Computed values

We ran r2SCAN meta-GGA on monoclinic Ga2S3 (Cc) and found that its B_0 is 38 GPa. Measurements on it find a bulk modulus of 47 GPa (powder, high-pressure X-ray diffraction).

We ran r2SCAN meta-GGA on BrIn5Te4 (I4/mmm, #139) and found that its B_0 is 34 GPa.

We ran r2SCAN meta-GGA on GaLaN2 (Pbca, #61) and found that its B_0 is 102 GPa.

We ran r2SCAN+rVV10 on ZnSiSb2 (I-42d) and found that its B_0 is 60 GPa.

We ran r2SCAN+rVV10 on Bi4Cl7Na3O4 (I4/mmm, #139) and found that its B_0 is 47 GPa.

We ran GGA-PBEsol on Sc2Mg12N3 (P-3m1) and found that its B_0 is 56 GPa.

When B2Be2O5 (Ima2, #46) is calculated with r2SCAN meta-GGA, the B_0 is 147 GPa.

We ran r2SCAN+rVV10 on Cu2HfSe3 (C2/m) and found that its B_0 is 59 GPa.